Computed values

crystal	space group	system	theory	remark	electron work function [eV]	measured
hexagonal intermetallic LaRu	No. 194	(11-20) facet, 7.3 Å slab	HSE06	-	3.13	-
orthorhombic magnesium tetraboride (MgB4)	No. 62	(001) facet, 14.8 Å slab	PBEsol	-	3.86	-
V10Mo	C2/m	(100) surface, 10.6 Å film	r2SCAN	-	3.63	-
tetragonal intermetallic ZrTiAg	No. 129	(001) facet, 9.3 Å slab	r2SCAN+D3(BJ)-ATM	-	4.19	-
tetragonal intermetallic Lu2Au2In	No. 127	(100) facet, 7.7 Å slab	r2SCAN+SOC	-	3.78	-
cubic cesium potassium nickel fluoride (Cs2KNiF6)	No. 225	(110) facet, 9.4 Å slab	WC	doubtful	4.99	-
tetragonal intermetallic IrNi	No. 141	(100) facet, 7.3 Å slab	TM	-	5.33	-
tetragonal intermetallic TiRh4Al5	No. 123	(110) facet, 4.2 Å slab	r2SCAN+SOC	-	4.64	-
trigonal intermetallic Mg6Rh2Pd	No. 164	(0001) facet, 16.9 Å slab	r2SCAN	-	3.16	-
1T-palladium diselenide	-	(11-20) facet, 7.5 Å slab	HISS	-	5.00	PdSe2 (puckered pentagonal layered, Pbca): work function 4.88 eV (film, 20 layers, Kelvin probe force microscopy)
tetragonal Sr4Sb2O	No. 107	(100) facet, 12.3 Å slab	r2SCAN	-	2.98	-
orthorhombic intermetallic Pt5Al	No. 65	(010) facet, 5.8 Å slab	r2SCAN	doubtful	5.37	-
HfNb2VC4	I4/mmm	(100) surface, 4.4 Å film	PBEsol	-	3.38	-
Zr2MnRh	-	(110) film, about 11 Å thick	optB88-vdW	-	3.74	-
cubic intermetallic Mg3Gd	No. 225	(110) facet, 5.1 Å slab	PBEsol+U	not the ground state	3.45	-
HfTi2O	Cmmm	(100) surface, 9.2 Å film	SCAN+rVV10	-	4.13	-